Computed values

## Fe<sub>5</sub>Pd<sub>2</sub>PtNi<sub>2</sub> intermetallic in P4mm
rSCAN results
net magnetization: 1.8 μB per atom

## calcium manganese fluoride CaMnF<sub>5</sub> in C2/c
PBE+U results
average volume per atom: 15 Å³/atom
experiment: CaMnF5 (P2/c): volume 14.28 Å³/atom (293 K, diffraction)

## spinel CdAl<sub>2</sub>S<sub>4</sub> in Fd-3m
WC results
calculated band gap: 2.3 eV
experiment: CdAl2S4 (I-4): band gap 3.82 eV (single crystal, 295 K, transmittance and reflectance)

## aluminum gallium nitride AlGa<sub>2</sub>N<sub>3</sub> in P-3m1, on the lattice of AlSc2N3
r2SCAN results
incompressibility: 129 GPa